Crystal & Space group & Method & Volume per atom [Å³ per atom] & measured \\
\hline
CaPr$_{2}$Cu$_{4}$P$_{4}$ & No. 12 & DFT-r2SCAN & 19 & - \\
Ni5Sn & C2/m & DFT-r2SCAN & 12 & - \\
Mg$_{2}$SnO$_{4}$ & No. 164 & DFT-r2SCAN & 12 & - \\
Li6TlPb3 & P21/m & DFT-r2SCAN & 21 & - \\
Fe$_{5}$Pt$_{4}$ & No. 139 & DFT-r2SCAN & 14 & - \\
Zr$_{3}$GeO$_{8}$ & No. 121 & PBE0 & 11 & volume = 10.91 Å³/atom (diffraction) \\
Fe$_{4}$Zn$_{9}$ & No. 217 & DFT-r2SCAN & 13 & - \\
CuMg$_{2}$InSe$_{4}$ & No. 31 & DFT-HSE06 & 26 & - \\
Sm3GaO6 & Cmc21 & DFT-r2SCAN & 14 & volume = 14.28 Å³/atom (diffraction) \\
perovskite YbMnO$_{3}$ & - & r²SCAN+U & 11 & volume = 11.02 Å³/atom (diffraction) \\
Ba2Ir3O8 & R-3m & DFT-r2SCAN & 15 & - \\
Zn$_{3}$InAlO$_{6}$ & No. 160 & DFT-r2SCAN & 11 & - \\
CaPb$_{2}$RuO$_{6}$ & No. 14 & DFT-r2SCAN & 14 & - \\
Na2PtTe2 & Cmc21 & r²SCAN+rVV10 & 27 & - \\
ZnAl$_{2}$GeN$_{4}$ & No. 31 & DFT-r2SCAN & 11 & - \\
Ca$_{3}$Ni$_{2}$Sn$_{7}$ & No. 65 & DFT-PBEsol & 24 & - \\